Computed values

| Crystal | Symmetry | Theory | Result | observed |
|---|---|---|---|---|
| SiSe2 (silicon diselenide) | Ibam | r2SCAN meta-GGA | calculated density 3.37 g/cm3; energy relative to competing phases 9 meV atom⁻¹; cohesive energy per atom 3.76 eV/atom | density = 3.65 g/cm³; SiSe2 (phase not stated): cohesive energy = 3.61 eV per atom (heats of formation) |
| CaAuIn2 | Cmcm | DFT (PBE) | volume 24.4 Å³/atom | volume = 23.29 Å³/atom (diffraction) |
| TiFeAs | F-43m | r2SCAN meta-GGA | heat of formation -0.51 eV/atom | - |
| Ba3SrTi2Re2O12 | I-42d | r2SCAN meta-GGA | net magnetization 0.00 μ_B/atom | - |